DFT results

CuIn (space group R-3m), at 15 GPa; DFT (r2SCAN); theoretical band gap 0.00 eV
O<sub>5</sub>Ta<sub>2</sub> (space group Pmmn); DFT (PBE); theoretical min. direct gap 2.944 eV [observed: O5Ta2 (Amm2): band gap = 4.0 eV (powder, diffuse reflectance)]
HfSnS2Se2, sheet, on the lattice of TiSnS2Se2; DFT (PBE); near-Fermi-level density of states (DOS, window half-width ≈ 0.2 eV) 0.177 states/eV per atom
Li<sub>7</sub>O<sub>6</sub>Zr (space group R3); SevenNet-0 (machine-learned potential); E<sub>f</sub> -2.10 eV/atom
Bi<sub>2</sub>GeS<sub>2</sub>Te<sub>2</sub> (space group I-4m2), under an applied pressure of 8 GPa; DFT (PBEsol); cell volume per atom 24.0 A^3/atom
GaN<sub>4</sub>Sc<sub>2</sub>Y (space group C2/m), -3.6% uniaxial deformation along [001], cell otherwise fixed; DFT (PBEsol); ΔE vs. the undeformed cell 20.10 meV atom⁻¹; σ (uniaxial, tension positive) -16.13 GPa
NbP (space group P-6m2); DFT (PBE); S-wave velocity of the polycrystalline material 4.206 km s⁻¹; Debye temperature derived from elastic moduli 551.4 K
Al<sub>2</sub>GaN<sub>4</sub>Sc (space group P-42m); PET-OMAD-S (machine-learned potential); compression modulus 176 GPa